Computed values

Compound; Space group; Case; Method; Remark; Result; measured
Ge3N8Si3; #6; S at the N position (site 7 of 8), 1 of 16 replaced; r²SCAN; -; "length of lattice vector a 7.809 Å; lattice constant b 3.074 Å; c 7.891 Å; average bond length at the dopant site (3 nearest neighbors) 2.218 Å; ΔV_atom/V_atom 4.854 %"; -
alpha-quartz GeO2(0001) surface; #154; t_film = 7.7 Å; DFT-LDA; -; valence band maximum below the vacuum level 8.43 eV; -
WCr2Si6; C222; (001) surface, 6.4 Å film; r²SCAN; doubtful; work function 4.29 eV; -
Co-Ag-Al compound CoAgAl; #107; (100) surface plane, t_film = 4.4 Å; GGA-PBE; -; work function 4.03 eV; -
TiO2(B); C2/m; neutral Ti vacancy (6-fold site), 36-atom cell; r2SCANh; -; "calculated largest gap near EF 1.708 eV; calculated ε(lowest unoccupied) − ε(highest occupied) 1.311 eV; total spin moment per cell 4 Bohr magnetons; largest atomic spin magnetic moment 0.763 Bohr magnetons"; TiO2 (TiO2 (B), C2/m): band gap = 3.0 eV (n-type)
hafnium tungsten nitride (HfWN2); #187; neutral W vacancy, cell size N_atoms = 36; GGA-PBE; -; mean density of states in a window of roughly ±0.4 eV centred on EF 0.313 states/eV per atom; -
NaBiSSe; R3m; (11-20) surface, 8.2 Å film; r2SCAN+D4; -; electron affinity 3.02 eV; -
barium gallium arsenide (BaGa2As2); #14; (010) surface plane, t_film = 14.8 Å; HSE06@PBE; -; calculated band gap 1.42 eV; -
CGe2Si3(11-20) surface; #156; t_film = 5.5 Å; GGA-PBE; -; mean density of states in a window of roughly ±0.2 eV centred on EF 0.416 states/eV per atom; -
3R-S2W; -; freestanding sheet, 3 monolayers; rev-vdW-DF2; -; directionally averaged hole effective mass (harmonic mean) 0.804 m0; -
Ag-Al compound AgAl3; #166; (010) surface plane, t_film = 4.3 Å; r²SCAN; doubtful: it includes the strain energy of another functional's geometry; surface energy per unit area 1.05 J/m²; -
BiSbSeTe2; -; freestanding sheet; DFT-LDA; doubtful; electron affinity 4.88 eV; -
Li-Hg compound LiHg3; #194; -; r²SCAN; -; "length of lattice vector a 6.457 Å; c 4.784 Å"; a = 6.25 Å (Ni3Sn type)
nickel bromide (NiBr2); #166; -; LDA (VWN); -; magnetic moment per atom 0.67 μB/atom; -
CNTi2; #166; -; GGA-PBEsol; -; "mean density of states in a window of roughly ±0.2 eV centred on EF 0.321 states/eV per atom; ⟨vF⟩ 6.170 10⁵ m/s"; -
rock-salt CsBr; Fm-3m; (001) surface, 3.6 Å film; HSE; -; calculated direct band gap 5.086 eV; bulk CsBr (Pm-3m): band gap = 7.3 eV
SrNi2Ge2; I4/mmm; -; GGA-PBEsol; -; mean density of states in a window of roughly ±0.2 eV centred on EF 0.634 states/eV per atom; -
magnesium zinc oxide (MgZnO2); #31; N at the O position (next to 1 Mg and 3 Zn), doped with 12.5% nitrogen and biaxially strained by +1% in the (001) plane (tetragonal {100}); GGA-PBEsol; -; "total spin moment per cell 1 Bohr magnetons; largest atomic spin magnetic moment 0.417 Bohr magnetons"; -
Li-Ag-Al compound Li2AgAl; #216; neutral Li vacancy (next to 4 Ag and 4 Li), cell size N_atoms = 32; GGA-PBEsol; -; "average outward displacement of the defect's nearest neighbors -0.121 Å; largest atomic shift in the host crystal 0.224 Å"; -
α-Sn(110) surface; -; 9.4 Å film with H-terminated surfaces; GGA-PBE; -; surface formation energy with respect to the bulk and H2 molecules 0.473 J/m²; -
GeSiW(110) surface; #107; t_film = 4.6 Å; rev-vdW-DF2; -; mean density of states in a window of roughly ±0.2 eV centred on EF 0.912 states/eV per atom; -
calcium indium gold nitride (Ca4InAuN2); #38; -; PET-OMAD-S (machine-learned potential); -; formation energy per atom -0.79 eV atom⁻¹; -
tungsten molybdenum silicide (WMoSi4); #67; neutral Mo antisite on the W site, 36-atom supercell, elemental reference states; GGA-PBEsol; -; E_form -0.47 eV; -
PtNi3Ge2Si2; Pm; -; GGA-PBEsol; -; "length of lattice vector a 5.321 Å; lattice constant b 3.442 Å; c 11.59 Å; angle β between the conventional lattice vectors a and c 90.14 degrees"; -
HfZrS3O; Amm2; -; GGA-PBE; -; cell volume per atom 19.8 Å³ per atom; -
lautite (CuAsS); Pnma; (010) surface, 5.7 Å film; r²SCAN; doubtful: it includes the strain energy of another functional's geometry; surface energy per unit area 0.46 J/m²; -
Bi2Sb2Se3Te3; #160; I at the Te position (site 2 of 3), dopant: I, 16.7%; rVV10; -; "length of lattice vector a 4.342 Å; c 59.73 Å; average bond length at the dopant site (3 nearest neighbors) 3.197 Å; ΔV_atom/V_atom 1.607 %"; -
NbS4Se4W3; -; freestanding sheet; r²SCAN; -; work function 5.65 eV; -
BrCrS; #59; freestanding sheet, 2 monolayers; rev-vdW-DF2; -; largest atomic spin magnetic moment 2.887 Bohr magnetons; -
Hg2SSe; #156; neutral Se antisite on the S site, cell size N_atoms = 36; GGA-PBE; -; "average outward displacement of the defect's nearest neighbors 0.086 Å; largest atomic shift in the host crystal 0.088 Å"; -
CHf2N(010) surface; #59; t_film = 9.1 Å; PW91; -; mean density of states in a window of roughly ±0.2 eV centred on EF 0.147 states/eV per atom; -
bismuth selenide (Bi3Se4); #166; -; PBE+D3(BJ); -; formation energy per atom -0.33 eV atom⁻¹; formation enthalpy = -204.5 kJ/mol (powder, 298 K, EMF of concentration cells)